| Crystal | Symmetry | Case | Functional | Remark | Result | experiment |
|---|---|---|---|---|---|---|
| rock-salt cesium chloride | Fm-3m | - | PBEsol | - | a 6.889 Å; density ρ 3.421 g cm⁻³; ⟨d_NN⟩ 3.444 Å | a = 7.11 Å (β (B1, rock-salt), high-temperature phase, above 730 K), density = 3.23 g/cm³ (halite type, high-temperature phase) |
| trigonal tellurium | P3_121 | +2% [1-100] uniaxial strain | PBE+D3(BJ) | - | a 4.369 Å; length of lattice vector c 5.919 Å; density ρ 6.578 g cm⁻³; ⟨d_NN⟩ 2.924 Å; shortest Te–neighbor distance in the first coordination shell 2.922 Å; longest center-to-vertex distance in the Te coordination polyhedron 2.929 Å | unstrained Te (P3121): a = 4.45, c = 5.93 Å (298 K); unstrained Te (metallic, P3121): density = 6.25 g/cm³ (293 K) |
| tantalum phosphide | P6_3/mmc | under 5 GPa pressure | PBE | - | a 3.262 Å; length of lattice vector c 6.709 Å; density ρ 11.38 g cm⁻³; ⟨d_NN⟩ 2.522 Å; shortest P–neighbor distance in the first coordination shell 2.522 Å; longest center-to-vertex distance in the P coordination polyhedron 2.522 Å | TaP (α) at ambient pressure: density = 11.04 g/cm³ (X-ray) |
| ordered Sn0.5Ge0.5 | Imm2 | under biaxial strain of +0.5% in the (001) plane | PBE | - | a 4.409 Å; b-axis lattice constant 13.18 Å; length of lattice vector c 6.194 Å; density ρ 5.297 g cm⁻³; ⟨d_NN⟩ 2.602 Å; shortest Sn–neighbor distance in the first coordination shell 2.692 Å | - |
| HfSnS4 | P2/m | +1.5% biaxial strain in the (100) plane | PBE+D3(BJ) | - | a 5.700 Å; b-axis lattice constant 3.679 Å; length of lattice vector c 6.453 Å; density ρ 5.223 g cm⁻³; ⟨d_NN⟩ 2.560 Å; shortest S–neighbor distance in the first coordination shell 2.548 Å | - |
| W3MoGe3Si5 | P4mm | - | PBEsol | - | a 3.239 Å; length of lattice vector c 15.94 Å; density ρ 9.988 g cm⁻³; ⟨d_NN⟩ 2.608 Å; shortest Si–neighbor distance in the first coordination shell 2.586 Å; longest center-to-vertex distance in the Si coordination polyhedron 2.721 Å | - |
| YScIn2N4 | I4/mmm | - | PBE | - | a 4.727 Å; length of lattice vector c 9.436 Å; density ρ 6.608 g cm⁻³; ⟨d_NN⟩ 2.325 Å; shortest Sc–neighbor distance in the first coordination shell 2.268 Å; longest center-to-vertex distance in the Sc coordination polyhedron 2.364 Å | - |
| Rb6BiAs | P4/mmm | at 6 GPa | PBE | - | a 5.669 Å; length of lattice vector c 8.125 Å; density ρ 5.066 g cm⁻³; ⟨d_NN⟩ 3.458 Å; shortest Rb–neighbor distance in the first coordination shell 3.427 Å; longest center-to-vertex distance in the Rb coordination polyhedron 4.273 Å | - |
| Ta4NbVN6 | P-6 | - | r2SCAN | - | a 5.174 Å; length of lattice vector c 5.747 Å; density ρ 11.86 g cm⁻³; ⟨d_NN⟩ 2.068 Å; shortest V–neighbor distance in the first coordination shell 2.127 Å; longest center-to-vertex distance in the V coordination polyhedron 2.127 Å | - |
| TiTaSi4 | P2_1/m | under biaxial strain of +1% in the (001) plane | LDA | - | a 7.062 Å; b-axis lattice constant 3.592 Å; length of lattice vector c 6.972 Å; density ρ 6.619 g cm⁻³; ⟨d_NN⟩ 2.494 Å; shortest Ta–neighbor distance in the first coordination shell 2.607 Å | - |
| lanthanum aluminum germanide | I4_1md | - | PBE | - | a 4.374 Å; length of lattice vector c 14.89 Å; density ρ 5.562 g cm⁻³; ⟨d_NN⟩ 2.757 Å; shortest Al–neighbor distance in the first coordination shell 2.483 Å; longest center-to-vertex distance in the Al coordination polyhedron 2.514 Å | a = 4.339, c = 14.821 Å (tetragonal, ordered alpha-ThSi2 derivative, single crystal, 300 K, powder XRD) |
| monoclinic cesium hydrogen sulfate | - | -0.8% [100] uniaxial strain | PBEsol | - | a 8.119 Å; b-axis lattice constant 5.814 Å; length of lattice vector c 11.04 Å; density ρ 3.374 g cm⁻³; ⟨d_NN⟩ 1.572 Å; shortest H–neighbor distance in the first coordination shell 1.076 Å | CsHSO4 (P21/c): a = 7.781, b = 8.147, c = 7.722 Å (single crystal, single-crystal X-ray diffraction, on the paper's own axes); unstrained CsHSO4 (P21/c): density = 3.352 g/cm³ (289 K) |
| Mg2CdCaS4 | Cm | - | r2SCAN | - | a 15.29 Å; b-axis lattice constant 4.168 Å; length of lattice vector c 7.180 Å; density ρ 2.700 g cm⁻³; ⟨d_NN⟩ 2.490 Å; interaxial angle β in the conventional cell 117.6 ° | - |
| ordered In0.875Ga0.125As0.75Sb0.25 | Pm | under biaxial strain of -0.8% in the (100) plane | PBEsol | - | a 10.67 Å; b-axis lattice constant 4.310 Å; length of lattice vector c 10.57 Å; density ρ 5.659 g cm⁻³; ⟨d_NN⟩ 2.611 Å; shortest As–neighbor distance in the first coordination shell 2.468 Å | - |
| ordered Sn0.2Si0.8 | Cm | under biaxial strain of -0.5% in the (010) plane | PBE | - | a 13.29 Å; b-axis lattice constant 4.035 Å; length of lattice vector c 9.805 Å; density ρ 3.350 g cm⁻³; ⟨d_NN⟩ 2.402 Å; shortest Sn–neighbor distance in the first coordination shell 2.560 Å | - |
| anti-CdCl2-type cesium oxide | R-3m | under biaxial strain of +2.4% in the (0001) plane | r2SCAN | - | a 4.289 Å; density ρ 4.487 g cm⁻³; ⟨d_NN⟩ 2.878 Å; shortest Cs–neighbor distance in the first coordination shell 2.878 Å; longest center-to-vertex distance in the Cs coordination polyhedron 2.878 Å | unstrained Cs2O (R-3m): density = 4.65 g/cm³; unstrained Cs2O (anti-CdCl2 type, R-3m): a = 4.256, c = 18.99 Å (single crystal, single-crystal X-ray diffraction) |
| hafnium ditelluride | - | freestanding sheet | PBE | - | a 3.970 Å; ⟨d_NN⟩ 2.897 Å; distance between the outermost atomic planes 3.544 Å | - |
| ordered Hf0.25Ti0.25Zr0.5O2 | I-42m | +1.5% [001] uniaxial strain | r2SCAN | - | a 5.019 Å; length of lattice vector c 10.56 Å; density ρ 6.701 g cm⁻³; ⟨d_NN⟩ 1.980 Å; shortest Ti–neighbor distance in the first coordination shell 1.856 Å; longest center-to-vertex distance in the Ti coordination polyhedron 1.856 Å | - |
| β-SnF2 | P212121 | - | PBEsol | doubtful | a 4.801 Å | a = 4.989, b = 5.139, c = 8.478 Å (powder, diffraction, on the paper's own axes) |
| SnWO5 | Cm | +0.75% biaxial strain in the (001) plane | r2SCAN | - | a 12.62 Å; b-axis lattice constant 7.213 Å; length of lattice vector c 7.124 Å; density ρ 7.046 g cm⁻³; ⟨d_NN⟩ 1.906 Å; shortest Sn–neighbor distance in the first coordination shell 1.912 Å | - |
| SnGe3Se2Te2 | Pm | - | rVV10 | - | a 4.615 Å; b-axis lattice constant 4.183 Å; length of lattice vector c 11.80 Å; density ρ 5.468 g cm⁻³; ⟨d_NN⟩ 2.741 Å; interaxial angle β in the conventional cell 90.85 ° | - |
| Hf2NbO6 | P-3m1 | under biaxial strain of +3% in the (0001) plane | r2SCAN | - | a 3.643 Å; length of lattice vector c 8.414 Å; density ρ 9.376 g cm⁻³; ⟨d_NN⟩ 2.137 Å; shortest O–neighbor distance in the first coordination shell 2.124 Å; longest center-to-vertex distance in the O coordination polyhedron 2.574 Å | - |
| GaAlNP | P3m1 | - | r2SCAN | - | a 3.513 Å; length of lattice vector c 5.800 Å; density ρ 3.795 g cm⁻³; ⟨d_NN⟩ 2.034 Å | - |
| Cd2ZnS2Se | Imm2 | - | PBEsol | - | a 4.069 Å; b-axis lattice constant 12.16 Å; length of lattice vector c 5.796 Å; density ρ 5.019 g cm⁻³; ⟨d_NN⟩ 2.410 Å | - |
| Ge2BiSb3Te8 | Pm | under biaxial strain of +0.75% in the (001) plane | rev-vdW-DF2 | - | a 7.513 Å; b-axis lattice constant 4.327 Å; length of lattice vector c 13.93 Å; density ρ 6.490 g cm⁻³; ⟨d_NN⟩ 2.992 Å; shortest Ge–neighbor distance in the first coordination shell 2.855 Å | - |
| NbMnP | Pnma | - | PBE | - | a 6.180 Å; b-axis lattice constant 3.588 Å; length of lattice vector c 7.165 Å | a = 6.166, b = 3.533, c = 7.22 Å (orthorhombic Pnma, 9 K, Pnma setting, diffraction, on the paper's own axes) |
| FeCoPtNi | Pmmm | - | LDA | - | a 3.547 Å; b-axis lattice constant 3.572 Å; length of lattice vector c 3.645 Å; density ρ 13.25 g cm⁻³; ⟨d_NN⟩ 2.517 Å | - |
| filled skutterudite LaFe4As12 | - | - | PBE | - | a 8.360 Å | a = 8.325 Å (filled skutterudite) |
| tetragonal perovskite lead titanate | - | - | PBE | - | a 3.842 Å; length of lattice vector c 4.761 Å; density ρ 7.162 g cm⁻³; ⟨d_NN⟩ 1.993 Å | a = 3.9, c = 4.142 Å (tetragonal perovskite, 298 K, X-ray powder diffraction), density = 7.9 g/cm³ (single crystal) |
| ordered ZnSe0.5Te0.5 | R3m | - | PBEsol | - | a 4.139 Å; length of lattice vector c 20.26 Å; density ρ 5.591 g cm⁻³; ⟨d_NN⟩ 2.487 Å | - |
| ordered HfTa0.5Nb0.5C2 | C2/m | under biaxial strain of +1.5% in the (001) plane | r2SCAN | - | a 10.85 Å; b-axis lattice constant 3.259 Å; length of lattice vector c 5.527 Å; density ρ 11.72 g cm⁻³; ⟨d_NN⟩ 2.257 Å; shortest Ta–neighbor distance in the first coordination shell 2.239 Å | - |
| HfZrCN | R3m | - | r2SCAN | - | a 3.261 Å; length of lattice vector c 16.01 Å; density ρ 9.996 g cm⁻³; ⟨d_NN⟩ 2.293 Å | - |